DFT results

formula  symmetry  system  experimental value  functional  remark  result
Ga3AlN4 (gallium aluminum nitride)  No. 160  -1.6% uniaxial deformation along [11-20]  -  r2SCAN+rVV10  -  cell volume per atom 11.0 Å³ per atom
c-BAs  -  -  thermal conductivity = 1200 W/(m K) (300 K)  PET-OMat-S+D3(BJ) (machine-learned potential)  -  lattice thermal conductivity (κxx + κyy + κzz)/3 at room temperature 1102 W/m·K; average κL at room temperature (isotopically pure) 1244 W/m·K
Cd1 N2 Si1  No. 119  -  -  DFT (PBEsol)  -  cell volume per atom 18.7 Å³ per atom
CaBiS3 (calcium bismuth sulfide)  No. 12  -  -  DFT (PBEsol)  -  lowest optical phonon frequency at Γ (imaginary shown as negative) 17.51 cm-1; mean electronic dielectric constant ε∞ 9.432; polarization-averaged long-wavelength refractive index 3.071
CsLiSe  P4/nmm  -  -  DFT-LDA  without LO-TO splitting  highest Γ-point phonon frequency 372 cm-1
K2AgSb (potassium silver antimonide)  No. 63  -0.75% uniaxial deformation along [100]  -  r2SCAN meta-GGA  -  cell parameter a 10.41 Å; cell parameter along the b axis 8.346 Å; lattice constant c 6.273 Å; density ρ 3.752 g/cc; average nearest-neighbour interatomic distance 3.129 Å; shortest Sb nearest-neighbour distance 2.703 Å
La2LuAlO6 (lanthanum lutetium aluminum oxide)  No. 148  -  -  DFT (PBEsol)  -  cell volume per atom 12.6 Å³ per atom
MgHgS2 (magnesium mercury sulfide)  No. 166  -  -  HSE06 hybrid DFT  -  computed band gap Eg 2.56 eV
VRh intermetallic  No. 65  +1.5% (100) biaxial strain  -  HISS  -  density of states within about 0.2 eV of the Fermi energy 0.218 states/eV per atom; average Fermi velocity 3.180 10⁵ m/s; energy relative to the unstrained structure 9.744 meV atom⁻¹; avg. in-plane stress (+ = tension) 7.722 GPa
Ni5ZnSe  P4/mmm  -  -  r2SCAN meta-GGA  doubtful: the average over energy may be far from the value at the Fermi level itself, and can even change the other way  density of states within about 0.2 eV of the Fermi energy 0.455 states/eV per atom
SrSnF6 (strontium tin fluoride)  No. 149  -  -  HSE06 hybrid DFT  -  computed band gap Eg 8.04 eV
Hg1 K2 Se4 Si1  No. 121  -  -  HISS  -  computed direct gap Eg,dir 3.364 eV
In2 P4 Si1 Zn1  No. 121  -  -  B3LYP+SOC  without LO-TO splitting  highest Γ-point phonon frequency 433 cm-1
RbGaO2 (rubidium gallium oxide)  No. 122  -  -  HSE06 hybrid DFT  -  density ρ 4.727 g/cc; average nearest-neighbour interatomic distance 2.105 Å; cell parameter a 5.770 Å; lattice constant c 7.900 Å; mean distance between the gallium site and the 4 closest atoms 1.849 Å
scheelite-type HfSiO4  I41/a  +2.4% biaxial strain in the (110) plane  unstrained HfSiO4 (amorphous): band gap = 6.0 eV  HSE06 hybrid DFT  -  computed band gap Eg 6.54 eV
Al2C (aluminum carbide)  No. 164  -  -  PET-OMat-S (machine-learned potential)  without LO-TO splitting  highest Γ-point phonon frequency 1232 cm-1
CaZnSe2 (calcium zinc selenide)  No. 166  -  -  SevenNet-l3i5 (machine-learned potential)  -  cell volume per atom 22.7 Å³ per atom
HfAu2Ga  P4/mmm  -  -  AM05  -  density of states within about 0.2 eV of the Fermi energy 0.653 states/eV per atom; average Fermi velocity 5.296 10⁵ m/s
Ti2ZnCl4 (titanium zinc chloride)  No. 12  external pressure of 2 GPa  -  rVV10  -  cell volume per atom 22.0 Å³ per atom
ReFeB2 (rhenium iron boride)  No. 38  -  -  TM  -  magnetization M 0.41 μB per atom
Ni2AuSn intermetallic  No. 225  -  -  DFT-LDA  -  cell volume per atom 13.8 Å³ per atom
NaBeAs (sodium beryllium arsenide)  No. 187  -  -  DFT-LDA  -  bulk elastic modulus 51 GPa
Ag1 Au1 Se2 Sr2 Te4 Y2  No. 38  -  -  r2SCAN meta-GGA  -  electron effective mass m* 0.63 mₑ
Br1 F1 Ge1  No. 31  -  -  DD-RSH-CAM  -  computed band gap Eg 4.57 eV
LuNi2Si2 (lutetium nickel silicide)  No. 139  -1% uniaxial deformation along [100]  -  HSE06 hybrid DFT  -  density of states within about 0.2 eV of the Fermi energy 0.414 states/eV per atom; energy relative to the unstrained structure 0.887 meV atom⁻¹; uniaxial normal stress (compression negative) -1.891 GPa
KAgO2 (potassium silver oxide)  No. 15  -  -  DFT-LDA  -  computed band gap Eg 1.26 eV
zinc-blende AlAs  -  +2% (111) biaxial strain  unstrained AlAs (F-43m): volume = 22.67 Å³/atom (diffraction)  r2SCAN meta-GGA  -  cell volume per atom 23.6 Å³ per atom
Al4 As1 B2 P5  No. 156  +1.5% (0001) biaxial strain  -  r2SCAN meta-GGA  -  lowest optical phonon frequency at Γ (imaginary shown as negative) 63.14 cm-1
IrGe2  P6/mmm  -  -  DFT (PBEsol)  doubtful  average Fermi velocity 5.291 10⁵ m/s
Ba2 O5 Sb2  No. 14  -  -  MACE-MPA-0+D3(BJ) (machine-learned potential)  -  ΔEf -2.26 eV/atom
MgZn3S3Se  P3m1  -  -  r2SCAN meta-GGA  -  cell volume per atom 21.1 Å³ per atom
Nb5Mo intermetallic  No. 65  -  -  DFT-LDA  -  cell volume per atom 16.7 Å³ per atom